Simulation summary

With BEEF-vdW, we obtain for the (010) surface of TaRuSi (space group Pnma) (5.8 Å film) an E_vac − EF of 4.9 eV.
Calculations on Ag3 Pd1(100) (space group Pmmn, No. 59) (film thickness 4.7 Å) with r2SCAN meta-GGA yield an E_vac − EF of 4.7 eV.
With HSE06 hybrid DFT, we obtain for Ba2 O6 Sr1 W1(010) (space group C2/m, No. 12) (film thickness 6.0 Å) a surface energy of 0.8 J/m².
With HSE06 hybrid DFT, we obtain for a (100) film of Hf1 Si1 Ta1 (ca. 11 Å thick, in the ordered crystal's own setting) an electronic DOS in a window of about ±0.2 eV centered on the Fermi energy of 0.500 states/eV per atom.
Calculations on Ag2 Ca1 Ge1 S4 (space group I222, No. 23) with MACE-MPA-0+D3(BJ) (machine-learned potential) yield an atomic volume of 21 Å3/atom.
With r2SCAN-L, we obtain for Ga1 La3 Y1 Zn3 (space group R3m, No. 160) an electronic DOS in a window of about ±0.4 eV centered on the Fermi energy of 0.926 states/eV per atom.
With r2SCAN+D4+SOC, we obtain for a Si dopant on an As site (site 1 of 3) in Al1 As6 Ga2 In3 (space group P1, No. 1) (site fraction 1/18) (remark: doubtful: it includes the strain energy of another functional's geometry) a substitution energy E_sub of 1.7 eV.
With HISS, we obtain for Zn substituting for Au (11-fold site) in Au2CuSn (space group R3m) (6.25% Zn) an electronic DOS in a window of about ±0.4 eV centered on the Fermi energy of 0.236 states/eV per atom.
With MS1, we obtain for Mn8 Nb2 Ti1 Zr1 (space group P3m1, No. 156) (remark: doubtful: the cells may be in different spin or electronic states, so their differences needn't come from the stated change) an electronic DOS in a window of about ±0.4 eV centered on the Fermi energy of 1.287 states/eV per atom.
With mBEEF, we obtain for a Cd dopant on an Ag site in Ag1 La1 Y4 (space group P4/mmm, No. 123) (site fraction 1/4) (remark: doubtful: it includes the strain energy of another functional's geometry) a substitution energy E_sub of 0.0 eV.
With r2SCAN meta-GGA, we obtain for Si3 Ti2 V1 (space group Amm2, No. 38) an electronic DOS in a window of about ±0.2 eV centered on the Fermi energy of 0.554 states/eV per atom.
Calculations on a neutral Ge vacancy (next to 1 Ge and 3 Sn) in SnGe (space group Cm) (36-atom cell) with DFT-LDA yield an electronic DOS in a window of about ±0.4 eV centered on the Fermi energy of 0.248 states/eV per atom.
Calculations on a Cr dopant on an Y site in B1 yttrium mononitride (site fraction 1/16) with HSE06 hybrid DFT yield a substitution energy E_sub of 3.6 eV.
With r2SCAN meta-GGA, we obtain for Ga1 Hf6 Sb2(10-10) (space group P-62m, No. 189) (film thickness 6.5 Å) an average nearest-neighbor distance of 2.784 Å, a distance between the top and bottom atomic planes of the slab of 4.505 Å and a separation of the closest pair of atoms of 2.668 Å.
With r2SCAN+rVV10, we obtain for a Fe dopant on a Mn site in Y166 (space group P6/mmm, No. 191) (site fraction 1/18) (remark: doubtful: it includes the strain energy of another functional's geometry) a substitution energy E_sub of 0.2 eV.
Calculations on In3 Pd2(11-20) (space group P-3m1, No. 164) (film thickness 4.5 Å) with DFT (PBEsol) (remark: doubtful) yield an electronic DOS in a window of about ±0.2 eV centered on the Fermi energy of 0.461 states/eV per atom.
With r2SCAN+SOC, we obtain for Lu1 Rh1 Sn1 (space group P-62m, No. 189) an electronic DOS in a window of about ±0.2 eV centered on the Fermi energy of 0.546 states/eV per atom.
With HISS, we obtain for Ir7SbSi10 (space group Pm) (middle pair) an electronic DOS in a window of about ±0.4 eV centered on the Fermi energy of 0.134 states/eV per atom.
Calculations on Au1 Ga1 Zr6 (space group Pm-3, No. 200) with r2SCAN meta-GGA yield an electronic DOS in a window of about ±0.4 eV centered on the Fermi energy of 0.859 states/eV per atom.
With r2SCAN+SOC, we obtain for Au1 Ca1 Ga1(100) (space group C2/m, No. 12) (film thickness 7.7 Å) an E_vac − EF of 2.9 eV.
Calculations on Ti2Nb2C3N (space group R-3m) with DFT (PBEsol) yield an atomic volume of 10 Å3/atom.
With DFT (PBEsol), we obtain for Al3 Au1 Sc2 (space group P63/mmc, No. 194) a c33 of 212.2 GPa, a c44 of 67.32 GPa, a Poisson's ratio (Voigt–Reuss–Hill average) of 0.231, a polycrystalline longitudinal elastic wave velocity vl of 5.870 km/s, an isotropic aggregate VS of 3.472 km/s and a ΘD (elastic) of 440.5 K.
With r2SCAN meta-GGA, we obtain for Co substituting for Ni in NbIrNiZn (space group I-4m2) (1 in 8) (remark: doubtful: the average over energy may be far from the value at the Fermi level itself, and can even change the other way) an electronic DOS in a window of about ±0.4 eV centered on the Fermi energy of 0.456 states/eV per atom.
With MS1, we obtain for Al4 Cu3 Ti7 (space group P4mm, No. 99) an electronic DOS in a window of about ±0.4 eV centered on the Fermi energy of 0.882 states/eV per atom.
Calculations on a sheet of F2 O6 P2 Ti1 (space group P-3m1, No. 164) (thickness of 3 layers) with rVV10 yield a cleaving energy of 0.3 J/m².
With HSE06 hybrid DFT, we obtain for Cl2 F2 Rb1 Sc1 (space group P4/mmm, No. 123) a calculated largest energy gap near the Fermi level of 6.175 eV and a calculated highest occupied to lowest unoccupied eigenvalue gap of 6.175 eV.
Calculations on lead sesquioxide(001) (space group P21/c, No. 14) (film thickness 14.4 Å) with MACE-MPA-0 (machine-learned potential) yield a surface energy of 0.6 J/m².
Calculations on an Au dopant on a Pd site in Al2 Cu2 Fe1 Hf2 Pd1 (space group Pmm2, No. 25) (site fraction 1/4) with BEEF-vdW yield an electronic DOS in a window of about ±0.4 eV centered on the Fermi energy of 0.493 states/eV per atom, a cell spin magnetic moment of 0.000 μ_B and a max. atomic spin moment ms of 1.547 μ_B.
With DFT (PBEsol), we obtain for neutral H at an interstitial site in Cr1 La1 O8 P2 (space group P-3, No. 147) (36 atoms/cell) a cell spin magnetic moment of 10 μ_B and a max. atomic spin moment ms of 2.969 μ_B.
With HSE06 hybrid DFT, we obtain for Si4 Ti1 Zr1(100) (space group Pmma, No. 51) (film thickness 7.2 Å) an E_vac − EF of 4.4 eV.
Measurements on undoped Ag2CdSiS4 (Pmn21) find a band gap of 2.56 eV (powder, diffuse reflectance). Calculations on Ga substituting for Si in Ag2CdSiS4 (space group Pmn21) (1 in 4) with PBEsol+D3 yield a calculated largest energy gap near the Fermi level of 1.185 eV and a calculated highest occupied to lowest unoccupied eigenvalue gap of 0.000 eV.
Calculations on Ga2 N1 Ti3 (space group P4132, No. 213) with DFT (PBEsol) yield a minimum optical phonon frequency ω_min at the Γ point (imaginary modes negative) of 108.8 cm⁻¹.